First-principles data

At the PET-MAD-S 1.6 (machine-learned potential) level, trigonal CdPbSnSe3 [P3m1] shows an enthalpy of formation of -0.58 eV atom⁻¹.

According to PET-OMAD-S (machine-learned potential), cubic zirconium monosilicide [F-43m] has an enthalpy of formation of 0.47 eV atom⁻¹. As measured, ZrSi (phase not stated) has a formation enthalpy of -35.3 kcal/mol (298 K).

According to PET-OMAD-S (machine-learned potential), cubic Mg3PBr3 [Pm-3m] has an enthalpy of formation of -1.20 eV atom⁻¹.

According to PET-OMat-S (machine-learned potential), tetragonal RbMg4Sb3 [P4/mmm] has an enthalpy of formation of -0.47 eV atom⁻¹.

At the r²SCAN level, monoclinic titanium disulfide [P2_1/c] shows an enthalpy of formation of -1.37 eV atom⁻¹. Experimentally, TiS2 (P-3m1) has a formation enthalpy of -407 kJ/mol (powder, thermochemical tables of Kubaschewski et al.).

At the r2SCAN+rVV10 level, RuRhCdSn [F-43m] shows an enthalpy of formation of -0.17 eV atom⁻¹.

According to GGA-PBEsol, rhombohedral RbNaSn2Cl6 [R3] has an enthalpy of formation of -1.41 eV atom⁻¹.

At the GGA-PBEsol level, rhombohedral MgLa2FeO6 [R-3] shows an enthalpy of formation of -2.78 eV atom⁻¹.